Ba1 Ge2 O7 Zr1 [Imma] by SevenNet-l3i5+D3(BJ) (machine-learned potential) -> volume 12.0 A^3/atom
C3 Si1 [R3m] by PBE -> volume 8.2 A^3/atom
Co3 Fe1 Ti1 Zr1 [P-3m1] by PBE -> volume 13.2 A^3/atom
Al2 Ca1 O6 Sn1 [R32] by rigid-ion Morse (force field) -> volume 10.0 A^3/atom
Ni3 Si1 W2 [P6_3/mmc], uniaxial [0001] strain of -1.5% by SevenNet-l3i5 (machine-learned potential) -> volume 12.2 A^3/atom
Hf2N2O [I4/mmm] by SevenNet-l3i5 (machine-learned potential) -> volume 17.4 A^3/atom
Sn4S5Se3 [Cm], -0.8% uniaxial strain along [100] by PBEsol -> volume 24.3 A^3/atom
NiCu4 [C2/m], +1% biaxial strain in the (100) plane by LDA -> volume 10.8 A^3/atom
Ge1 Si1 [P3m1], ε_biax = +3.6% in the (0001) plane by PET-OMAD-S (machine-learned potential) -> volume 22.4 A^3/atom
C1 V2 [P-3m1], ε_biax = +0.75% in the (0001) plane by GFN1-xTB (tight binding) -> volume 10.9 A^3/atom; vs lab value: unstrained C1 V2 (Pbcn): volume 10.99 Å³/atom (diffraction)
Cd3 Hg3 S1 Te5 [Pmmm] by PBE -> volume 27.6 A^3/atom
cubic tantalum nitride by LDA -> volume 10.3 A^3/atom; vs lab value: TaN (P6/mmm): volume 11.28 Å³/atom (diffraction)
BaPbTi2O6 [Amm2], +1.5% biaxial strain in the (001) plane by PET-OMAD-S+D3(BJ) (machine-learned potential) -> volume 12.5 A^3/atom
N3 W2 Zr1 [I4/mmm] by r²SCAN -> volume 10.7 A^3/atom
half-Heusler NbCoSb [F-43m] by vdW-DF2 -> volume 19.5 A^3/atom
GeSiO4 [C2221] by PBEsol -> volume 14.6 A^3/atom
Ru1 W3 [P2/m] by PET-OMAD-S (machine-learned potential) -> volume 15.2 A^3/atom
NaLaTi2O6 (sodium lanthanum titanate) [P4/mmm] by PBEsol -> volume 11.6 A^3/atom
chalcopyrite magnesium silicon nitride by LDA -> volume 10.4 A^3/atom
Co2 Ru1 [P-3m1] by PBEsol (remark: not the ground state) -> volume 11.5 A^3/atom
Mo1 O6 Te1 [Pmm2], P = 3 GPa by PET-OMat-S (machine-learned potential) -> volume 13.8 A^3/atom
SrRuO3 (SRO) [Cmcm] by PBE -> volume 12.5 A^3/atom; vs lab value: SrRuO3 (Pnma): volume 12.08 Å³/atom (diffraction)
t-zirconia, P = 6 GPa by rigid-ion Morse (force field) (remark: doubtful) -> volume 10.8 A^3/atom; vs lab value: ZrO2 (P42/nmc) at ambient pressure: volume 11.16 Å³/atom (diffraction)
Nb1 O6 Pb2 Sn1 [P4/mmm] by PBEsol -> volume 13.4 A^3/atom
Cd4 S1 Se2 Te1 [P3m1], ε_biax = -1.5% in the (0001) plane by PET-OMat-S (machine-learned potential) -> volume 29.9 A^3/atom
2H-tungsten diselenide, ε_biax = -4.5% in the (0001) plane by GFN1-xTB (tight binding) -> volume 17.4 A^3/atom; vs lab value: unstrained WSe2 (P63/mmc): volume 20.26 Å³/atom (diffraction)
BaSrTi2O6 [Amm2], -0.5% uniaxial strain along [100] by PET-MAD-S 1.6 (machine-learned potential) -> volume 12.4 A^3/atom
Sb1 Te4 Y1 [P-6m2] by PBE -> volume 34.0 A^3/atom
Hf2 N4 Ti1 Zr1 [Cm], ε_biax = -3% in the (001) plane by PET-MAD-S 1.6 (machine-learned potential) -> volume 10.9 A^3/atom
Mn1 Ni4 O8 Zn3 [C2/m] by PBE+U -> volume 9.9 A^3/atom
La1 Na1 O6 Zr2 [Amm2] by MACE-MPA-0 (machine-learned potential) -> volume 14.6 A^3/atom
S3 Se1 W2 [Cm] by GFN1-xTB (tight binding) -> volume 17.3 A^3/atom